Computed values

Task: estimate the DFT (r2SCAN) result for a substitutional Tl impurity at the Sn site in SnCd3Se4 (I-42m) (1/4 substitution).
Answer: lattice constant a 6.288 angstrom, unit-cell parameter c 12.53 angstrom, average distance from the dopant site to its 4 nearest neighbors 2.877 angstrom and relative variation of the volume per atom -0.242 %

In the lab, TiSn2O4 (P42/mbc) shows a band gap of 1.5 eV (powder, surface photovoltage spectroscopy).
Q: What does hybrid DFT (HSE06) give for TiSn2O4 (P4_2/mbc)?
A: The calculated widest gap in the density of states around E_F is 1.962 eV and the calculated HOMO-LUMO gap is 1.962 eV.

Task: estimate the HISS+SOC result for the (11-20) surface of LiAuC2 (P-6m2) (5.6 Å film).
Answer: electron affinity (EA) 4.05 eV

Q: What does PET-OMat-S (machine-learned potential) give for Bi3Zn4K (R-3m)?
A: The formation energy from the elements is 0.01 eV/atom.

Q: What does DFT (LDA) give for lizardite-1T (Mg3H4Si2O9)?
A: The calculated minimum direct band gap is 4.251 eV.

Task: estimate the SCAN+rVV10 result for the (100) surface of Ni3Ge (I4/mmm) (7.2 Å film) (remark: doubtful: it includes the strain energy of another functional's geometry).
Answer: γ_surf 2.37 J/m^2

Q: What does BEEF-vdW give for Sn4ZnRu (I4/mcm) (remark: doubtful: the k-mesh, or the interpolation on it, may be too coarse)?
A: The density of states N(E) averaged over approximately E_F ± 0.4 eV is 0.315 states/eV per atom.

Q: What does DFT (r2SCAN) give for Al3Ga3Zn2 (C2/m)?
A: The atomic volume is 16.0 Å3/atom.